## tetragonal GaCuHf4 (101) [P4/mcc, No. 124], thickness t = 6.1 Å
BEEF-vdW results
work function: 3.90 eV

## rhombohedral Lu2Te3 (11-20) [R-3, No. 148], thickness t = 3.7 Å
r²SCAN results
surface energy: 0.66 J/m2

## ZrNiGa [P-62m]
HSE results
density of states within about 0.2 eV of the Fermi level: 0.238 states/eV per atom

## rhombohedral W15Pd [R-3m, No. 166], small pair separation
r²SCAN+SOC results
remark: doubtful: it includes the strain energy of another functional's geometry
interaction energy of the pair (negative for attraction): -0.555 eV

## monoclinic ReTl2Br6 [C2/m, No. 12]
HSE results
remark: not the ground state
mean electron effective mass: 0.78 m_e

## Ba2CdWO6 [I4/m], Ca substituting for Ba, 1 in 6
DD-RSH-CAM results
calculated widest gap near the Fermi level: 5.680 eV
calculated gap between filled and empty levels: 5.680 eV

## PtCoO2 [R-3m], Ta substituting for Pt, 1 in 7
r²SCAN results
density of states within about 0.4 eV of the Fermi level: 0.407 states/eV per atom

## orthorhombic NiScMg (001) [Cmcm, No. 63], thickness t = 7.5 Å
r²SCAN+rVV10 results
calculated band gap: 0.00 eV

## cubic Co2TiSc [Fm-3m, No. 225]
MACE-MPA-0 (machine-learned potential) results
shear modulus (Hill average): 51.09 GPa
Young's modulus (Hill average): 137.6 GPa
elastic constant C11: 231.2 GPa
elastic constant C12: 108.7 GPa
elastic constant C44: 45.24 GPa
Poisson's ratio (Hill average): 0.347

## MoV3Se8 [Pm], neutral B interstitial, 24-atom cell
rVV10 results
density of states within about 0.4 eV of the Fermi level: 0.528 states/eV per atom
spin polarisation near the Fermi level: -5.83 %
net spin moment of the cell: 0.568 μB
largest spin moment on one atom: 0.244 μB

## TaVN [P3m1], (11-20) surface, 6.0 Å film
optPBE-vdW results
calculated band gap: 0.00 eV

## orthorhombic Ge5Si3C2 (010) [Imm2, No. 44], thickness t = 5.4 Å
r²SCAN results
surface energy: 1.05 J/m2

## hexagonal TlNaO2 [P6_3/mmc, No. 194], neutral vacant Na site (VNa), 32-atom cell, μi = μi(pure element)
r²SCAN results
formation energy: 4.26 eV

## monoclinic Sn3InAg [C2/m, No. 12]
GGA-PBEsol results
calculated band gap: 0.00 eV

## AgCd2TlS4 [I-42m]
GGA-PBEsol results
lattice constant a: 5.853 Å
lattice constant c: 11.60 Å
density: 5.558 g/cm³
mean distance to the nearest neighbour: 2.514 Å
mean distance from Cd to its 4 nearest neighbours: 2.529 Å

## TaH2, thin film exposing the (111) face, thickness ≈ 10 Å, Cl substituted for the outermost H
HSE results
density of states within about 0.2 eV of the Fermi level: 0.302 states/eV per atom

## monoclinic Pt5Te [C2/m, No. 12]
vdW-DF3-opt2 results
volume: 16.5 Å³/atom

## InMg2N, thin film exposing the (11-20) face, thickness ≈ 8 Å, indices referred to the ordered cell
GGA-PBEsol results
work function: 3.87 eV

## MgSc5Se6 [C2/m], neutral Se vacancy (site 2 of 2), 36-atom cell, from the pure elements
r²SCAN results
formation energy: 3.85 eV

## Co3Si [P63/mmc], Ti substituting for Co, 1 in 18
r²SCAN+rVV10 results
substitution energy: -1.03 eV

## tetragonal AuNb2 [I4/mcm, No. 140]
v2-sregTM results
density of states within about 0.4 eV of the Fermi level: 1.025 states/eV per atom

## Mn3WO6 [R-3], neutral O interstitial, 40-atom cell, from the pure elements
GGA-PBEsol results
remark: not the ground state
formation energy: -1.69 eV

## orthorhombic AlY4S3 [Cmmm, No. 65], neutral vacant Y site (VY) (next to 2 Al and 4 S), 32-atom cell, μi = μi(pure element)
SOGGA results
remark: doubtful: it includes the strain energy of another functional's geometry
formation energy: 2.70 eV

## Rb2CoF6 [Fm-3m]
GGA-PBEsol results
remark: doubtful
volume: 16.4 Å³/atom
measured: volume = 16.82 Å³/atom (diffraction)

## tetragonal NiPd3 [P4/mmm, No. 123]
r²SCAN+rVV10 results
density of states within about 0.4 eV of the Fermi level: 0.989 states/eV per atom
spin polarisation near the Fermi level: -50.18 %
largest spin moment on one atom: 1.100 μB

## monoclinic ZnMgC2N4 [P2/m, No. 10]
RPA@r²SCAN results
energy of mixing from MgCN2 and ZnCN2 in the R-3m structure: -0.769 meV/atom

## orthorhombic GeSi6C [Pmm2, No. 25], substitutional As impurity at the Si site (AsSi) (site 1 of 6), 1/48 substitution
r²SCAN+SOC results
density of states within about 0.4 eV of the Fermi level: 0.095 states/eV per atom

## monoclinic CuAs7PS7Br [P2_1/c, No. 14], substitutional Cl impurity at the Br site (ClBr), 1/4 substitution
r²SCAN+D3(BJ) results
substitution energy: -0.27 eV

## BiTaO4 [P-1], Nb substituting for Ta (site 1 of 2), 1 in 4
HSE results
calculated widest gap near the Fermi level: 4.141 eV
calculated gap between filled and empty levels: 4.141 eV
measured: undoped BiTaO4 (P-1): band gap = 2.77 eV (powder, UV-visible diffuse reflectance)

## tetragonal SnPb3S2Se2 (110) [P4/mmm, No. 123], thickness t = 14.9 Å
r²SCAN results
electron affinity: 3.58 eV

## tetragonal RhTa [P4/mmm, No. 123]
r²SCAN+SOC results
density of states within about 0.2 eV of the Fermi level: 0.724 states/eV per atom
mean Fermi velocity: 6.255 10⁵ m/s

## tetragonal Ni2FeNb (100) [I4/mmm, No. 139], thickness t = 3.6 Å
HSEsol results
net magnetic moment: 0.70 μB/atom